First-principles data

Sr2FeWO6 (P-1, No. 2) / r2SCAN+U / magnetization M 0.00 μ_B/atom
K2Sr2PuO6 (C2/m) / DFT-r2SCAN / magnetization M 0.18 μ_B/atom
Nb2V3Si4 (P21/c) / DFT-r2SCAN / magnetization M 0.00 μ_B/atom
Zn2WMoO6 (P21/c) / r2SCAN+U / magnetization M 0.40 μ_B/atom
PbNi6Mn2Te3O18 (P6_3/m, No. 176) / r2SCAN+U / magnetization M 0.00 μ_B/atom
CsGeVF6 (P1, No. 1) / r2SCAN+U / magnetization M 0.22 μ_B/atom
V3Mo2Al (P4/mmm, No. 123) / DFT-r2SCAN / magnetization M 0.00 μ_B/atom
TlPu3Br8 (R-3m, No. 166) / r2SCAN+rVV10 / magnetization M 1.42 μ_B/atom
CuFe2V3O12 (P-1, No. 2) / r2SCAN+U / magnetization M 0.00 μ_B/atom
Mo2P4O15 (P2_1/c, No. 14) / r2SCAN+U / magnetization M 0.00 μ_B/atom
PuMnBe2H8 (P-31m, No. 162) / DFT-r2SCAN / magnetization M 0.00 μ_B/atom
V5O12 (C2, No. 5) / r2SCAN+U / magnetization M 0.06 μ_B/atom
Y3CoAu (C2/m, No. 12) / DFT-r2SCAN / magnetization M 0.00 μ_B/atom
LiMgPdSn-type MnFeCoGe / DFT-r2SCAN / magnetization M 1.01 μ_B/atom; vs measured: saturation moment per atom = 1.052 μB (5 K, SQUID magnetometry)
K2CrSnBr6 (P2_1/c, No. 14) / r2SCAN+U+rVV10 / magnetization M 0.40 μ_B/atom
Mn2As (Pm) / DFT-r2SCAN / magnetization M 0.00 μ_B/atom